Simulation summary

Y6WO12 (R-3), +1% uniaxial strain along [0001] by HSE06 → calculated smallest direct gap 4.732 eV, energy relative to the unstrained cell 0.832 meV/atom, uniaxial stress, positive in tension 2.122 GPa
SnLa<sub>2</sub>SrO<sub>6</sub> (R3) by DD-PBE0 → calculated smallest direct gap 6.002 eV
Na<sub>2</sub>HPSe<sub>4</sub> (P1), fixed Cu<sub>2</sub>HPSe<sub>4</sub> cell by GW (G₀W₀@r2SCAN) → calculated smallest direct gap 2.951 eV
HgPbSrO<sub>2</sub>Cl<sub>2</sub> (Cm) by HSE06 → calculated smallest direct gap 4.066 eV, shear modulus (Hill average) 14.66 GPa, Young's modulus (Hill average) 39.01 GPa, Poisson's ratio (Hill average) 0.331, longitudinal speed of sound in a polycrystal 3.019 km/s, transverse speed of sound in a polycrystal 1.519 km/s
HgCd<sub>6</sub>S<sub>7</sub> (R3m) by HSE06 → calculated smallest direct gap 1.598 eV
CdI2-type silicon(IV) sulfide (P-3m1), applied [0001]–[11-20] shear of +2.25% by HSE06+D3 → calculated smallest direct gap 2.893 eV, energy relative to the unstrained cell 0.155 meV/atom, shear stress 0.140 GPa
zinc diphosphide (R3m), fixed HgP<sub>2</sub> cell by HSE06 → calculated smallest direct gap 0.950 eV [expt.: unstrained ZnP2 (P43212): smallest direct gap = 2.46 eV (at an unstated temperature)]
calcium selenite (P2<sub>1</sub>/c) by r²SCAN → calculated smallest direct gap 4.992 eV
C<sub>9</sub>H<sub>4</sub>IN<sub>3</sub>S<sub>2</sub> (P2<sub>1</sub>/c) by PBEsol0 → calculated smallest direct gap 3.233 eV
Ba2CaAs2 (Cmc21) by MS1 → calculated smallest direct gap 1.329 eV
AlPSiS (P3m1) by HLE16 → calculated smallest direct gap 2.790 eV
Au<sub>2</sub>CaSiS<sub>4</sub> (I222) by DD-r2SCANH → calculated smallest direct gap 3.450 eV
Ag2SiS3 (P21/c) by M06-2X → calculated smallest direct gap 5.463 eV
SnSi<sub>5</sub>N<sub>8</sub> (F-43m) by HSEsol → calculated smallest direct gap 4.666 eV
Pt<sub>3</sub>S<sub>2</sub>Te<sub>2</sub>Se<sub>2</sub>, sheet, in-plane strain: +2%, biaxial by PBEsol → calculated smallest direct gap 1.028 eV
AgNCO (R3m) by GW (G₀W₀@r2SCAN) → calculated smallest direct gap 4.109 eV
Cd<sub>4</sub>S<sub>2</sub>SeTe (P3m1), -3% strain along [0001], no Poisson relaxation by PBE0 → calculated smallest direct gap 1.497 eV
C3BrN (P21/m) by DD-r2SCANH → calculated smallest direct gap 6.424 eV
magnesium fluorozirconate (P4/mmm), (001) in-plane biaxial strain of +2.4% by r2SCAN+SOC → calculated smallest direct gap 0.693 eV
Mg<sub>2</sub>SbAs<sub>3</sub> (Cmc2<sub>1</sub>), at p = 1.5 GPa by r²SCAN → calculated smallest direct gap 1.126 eV
Ba2PbMoO6 (C2/m) by PBEsol → calculated smallest direct gap 1.275 eV
CH<sub>2</sub>ClI (Pna2<sub>1</sub>) by HSE06+D3(BJ) → calculated smallest direct gap 4.651 eV, hole mass (harmonic mean over directions) 2.612 m_e
indium(II) sulfide (I4/mmm), at p = 1.5 GPa by r²SCAN → calculated smallest direct gap 1.496 eV [expt.: InS (orthorhombic, Pnnm) at ambient pressure: smallest direct gap = 2.58 eV (single crystal, 10 K, optical absorption)]
Li<sub>2</sub>Na<sub>2</sub>SeTe (P4mm) by MN12-SX → calculated smallest direct gap 3.089 eV